ordered Sn$_{0.125}$Ge$_{0.875}$ (P$\bar{4}$m2) by DFT-HSE06 -> calculated band gap 0.2 eV [lab value: Sn0.125Ge0.875 (alloy, Fd-3m): band gap 0.46 eV (film, 295 K, photoluminescence peak)]
Br$_5$Rb$_2$STa (I4mm) by DFT-HSE06 -> calculated band gap 2.8 eV
Ni$_2$Pt$_2$W (C2/m) by mBEEF -> calculated band gap 0.0 eV
BaLaSn2Ge2 (P-3m1) by r2SCAN+D3(BJ) -> calculated band gap 0.0 eV